{"formula": "full-Heusler LiIrGa2", "case": "+1.5% equibiaxial strain in (001)", "xc": "BLYP", "mean atomic volume [Å³/atom]": 15.2, "experiment": "unstrained LiIrGa2 (Fm-3m): volume = 13.53 Å³/atom (diffraction)"}
{"formula": "Al8P4Sb3As", "sg": "R3m", "xc": "DFT (PBEsol)", "calculated band gap Eg [eV]": 0.49}
{"formula": "Y2Sc5InN8", "sg": "P4/mmm, no. 123", "xc": "DFT (PBEsol)", "mean atomic volume [Å³/atom]": 12.2}
{"formula": "Cd4Se3Te", "sg": "Cm, no. 8", "case": "under +1.12% shear between [010] and [100]", "xc": "SCAN", "harmonic mean of the directional hole effective masses [m0]": 0.208}
{"formula": "TaNbO5", "sg": "Pm, no. 6", "case": "under uniaxial strain of +1% in the [001] direction", "xc": "DFT (PBE)", "calculated Eg^dir [eV]": 2.256}
{"formula": "BaSrHfPbO6", "sg": "Pmm2, no. 25", "case": "in the BaSrHfTiO6 lattice", "xc": "DFT (r2SCAN)", "effective mass of electrons [m0]": 0.35}
{"formula": "CoIn2O4", "sg": "Fd-3m", "xc": "PBE+U", "maximum local spin moment [μ_B]": 2.720}
{"formula": "La2O2Te", "sg": "I4/mmm, no. 139", "xc": "GW (G0W0@PBEsol)", "calculated Eg^dir [eV]": 3.587}
{"formula": "TiTaMo6", "sg": "P4/mmm", "case": "+2% uniaxial strain along [100]", "xc": "SCAN", "density of states N(E) averaged over approximately EF ± 0.2 eV [states/eV per atom]": 0.549}
{"formula": "Cd3HgSe2Te2", "sg": "Pmm2", "case": "-2% biaxial strain in the (001) plane", "xc": "DFT (LDA)", "longest Te bond length in the first coordination shell [Å]": 2.766, "strain component in the direction normal to (001) [%]": 2.962}
{"formula": "SnPb5C4Ge2", "sg": "P3m1, no. 156", "case": "under 0.5 GPa", "xc": "DFT (PBEsol)", "mean atomic volume [Å³/atom]": 21.2}
{"formula": "cementite-type Co3C", "case": "under uniaxial strain of -2.4% in the [100] direction", "xc": "DFT (PBEsol)", "magnetic moment per atom [μB per atom]": 0.70}